PBE run on USiSe (I4/mmm) finished: calculated bandgap energy = 0.00 eV
r2SCAN+rVV10 run on Rb2FeIO6 (Fm-3m) finished: mass per unit volume = 5.94 g/cm³, energy above the convex hull of competing phases = 131 meV/atom, atomization energy per atom = 3.69 eV/atom
r²SCAN run on Ba₃Dy₄O₉ (R32) finished: formation energy = -3.48 eV/atom
a test of r2SCAN's magnetic order (no splitting calculated) run on CsMnTcF6 (Imma) finished: HSE06-calculated average altermagnetic (AM) splitting of opposite-spin bands = 0.000 eV
optB86b-vdW run on InO(OH) (Pmn2₁) finished: formation energy = -1.50 eV/atom
HSE06 run on CsBaAs₂P₅ (P2₁/m) finished: calculated bandgap energy = 1.83 eV
r2SCAN+rVV10 run on NaCu₄O(PO₄)₂Cl (P2₁/c) finished: mass per unit volume = 4.16 g/cm³, energy above the convex hull of competing phases = 4 meV/atom, atomization energy per atom = 4.69 eV/atom
G0W0 from r2SCAN run on Ba₂ZnAs₂ (Ibam) finished: minimum direct G0W0 band gap (r2SCAN starting point) = 1.54 eV, Eg,dir − Eg (G0W0 on r2SCAN) = 0.14 eV
r²SCAN run on La₂NiAlI (P6₃/mmc), spin polarization neglected finished: mean atomic volume = 28.5 Å^3/atom
r2SCAN+rVV10 run on PbSe (P4/nmm) finished: mean atomic volume = 28.3 Å^3/atom; vs lab value: PbSe (Fm-3m): volume 28.67 Å³/atom (298 K, diffraction)
PBE run on elpasolite Cs₂KTbF₆ finished: mean atomic volume = 22.4 Å^3/atom
r2SCAN+rVV10 run on CsNa₄Br₅ (I4mm) finished: mass per unit volume = 3.34 g/cm³, energy above the convex hull of competing phases = 93 meV/atom, atomization energy per atom = 3.03 eV/atom
r2SCAN+rVV10 run on BaMgGeSe₄ (Ama2) finished: formation energy = -1.29 eV/atom
PBE run on AuZn (P2₁3) finished: calculated bandgap energy = 0.00 eV; vs lab value: AuZn (CsCl type, Pm-3m): band gap 0 eV (a metal, no gap)
r²SCAN run on Ba₂SrWO₆ (R3) finished: formation energy = -2.89 eV/atom
r²SCAN run on NaGeIrO₄ (P4₁22) finished: formation energy = -1.48 eV/atom
r²SCAN run on HoNiSi (Pnma) (remark: 4f moments left out) finished: net magnetic moment μ = 0.00 μ_B/atom
r2SCAN+rVV10 run on CsCu₃ZrS₄ (C222₁) finished: formation energy = -0.98 eV/atom
PBE run on LiLa (P6̄m2) finished: mean atomic volume = 30.4 Å^3/atom
r2SCAN+rVV10 run on Cs₂NaMn₃P₃ (P4/nmm) finished: max. atomic moment = 3.82 Bohr magnetons, spontaneous magnetization = 0.00 T, magnetic energy difference ΔE = E_other − EFM (lowest-energy other order) = -485 meV per magnetic atom
HSE06 run on BaLaTa₂N₅ (P4/mmm) finished: calculated bandgap energy = 0.00 eV
r²SCAN run on LiEuSb (Pnma) finished: bulk modulus B = 37 GPa
r2SCAN+rVV10 run on K₄Mn₂SiAs₄ (I4̄2m) finished: formation energy = -0.55 eV/atom
r2SCAN+rVV10 run on BaNi2P4 (I4/mmm) finished: net magnetic moment μ = 0.00 μ_B/atom